formula & symmetry & measured & method & result \\
\hline
(POCl$_3$)(Cl$_2$) & P2$_1$/m & - & r2SCAN+D4 & density 1.96 g/cm³; energy above competing phases 36 meV/atom \\
GdFeO3-type YVO$_3$ & - & volume = 11.14 Å³/atom (diffraction) & r2SCAN & volume 11.2 Å³ per atom \\
MgZn2Be3Se6 & C222 & - & r2SCANh & calculated least direct gap 3.80 eV; density 4.48 g/cm³ \\
CoInGaO$_4$ & R3m & - & r2SCAN+U & largest atomic moment 2.50 μB; magnetisation 0.00 T; lead of parallel spins over the best other order -38 meV per magnetic atom \\
CsLiP2O6 & I-42m & - & r2SCAN & calculated band gap 5.62 eV \\
ZnCo$_2$O$_3$ & Cc & - & PBE+U & largest atomic moment 2.43 μB; magnetisation 0.00 T; lead of parallel spins over the best other order -46 meV per magnetic atom \\
Cs2ZnSn & Pmma & - & r2SCAN & energy of formation -0.14 eV per atom \\
Ti$_2$O$_2$(BO$_3$) & C2/c & - & PBE & energy of formation -2.71 eV per atom \\
Be$_2$BO$_2$(BO$_3$) & Ima2 & - & DD-r2SCANH & calculated band gap 9.75 eV \\
ZrPdP & P-62m & - & r2SCAN & bulk modulus 166 GPa \\
Tl$_3$SbS$_4$ & I-43m & - & r2SCAN+rVV10 & calculated band gap 1.39 eV \\
SbPO$_2$F$_4$ & C2 & - & r2SCAN+D4 & net moment 0.00 μB per atom \\
LiVMoCl6 & P312 & - & r2SCAN+U+rVV10 & volume 22.6 Å³ per atom \\
CsVF3 & Pm-3m & - & HSE06 & largest atomic moment 2.34 μB; magnetisation 0.00 T; lead of parallel spins over the best other order -24 meV per magnetic atom \\
K$_2$CaOsO$_6$ & Fm-3m & - & PBE & volume 14.8 Å³ per atom \\
MgPdSi & P-62m & - & r2SCAN & shear modulus 41 GPa; Young's modulus 110 GPa \\
MnSnI$_4$ & C2/m & - & r2SCAN+rVV10 & volume 37.3 Å³ per atom \\
BaTiO$_3$ & C222$_1$ & BaTiO3 (tetragonal, P4mm): smallest direct gap = 3.05 eV (single crystal, 298 K, from k^2 extrapolation, optical absorption edge) & r2SCAN & calculated least direct gap 2.56 eV \\
TlAgSe & P2$_1$/m & TlAgSe (Pnma): volume = 25.11 Å³/atom (diffraction) & optB86b-vdW & volume 26.1 Å³ per atom \\
LiLaAs$_2$ & P2$_1$/m & - & r2SCAN & bulk modulus 61 GPa \\
LaF$_2$ & Fm-3m & - & PBE & energy of formation -3.45 eV per atom \\
perovskite LiEuH$_3$ & - & - & r2SCAN+rVV10 & largest atomic moment 6.75 μB; magnetisation 1.61 T; size of the spin polarisation at Fermi level 100 %; lead of parallel spins over the best other order 28 meV per magnetic atom \\
NiCr$_2$O$_7$ & P2$_1$ & - & PBE & volume 15.3 Å³ per atom \\
chalcopyrite CuGaTe2 & I-42d & band gap = 1.2 eV, density = 5.99 g/cm³ (chalcopyrite) & HSEsol & calculated least direct gap 1.40 eV; density 6.05 g/cm³; energy above competing phases -73 meV/atom \\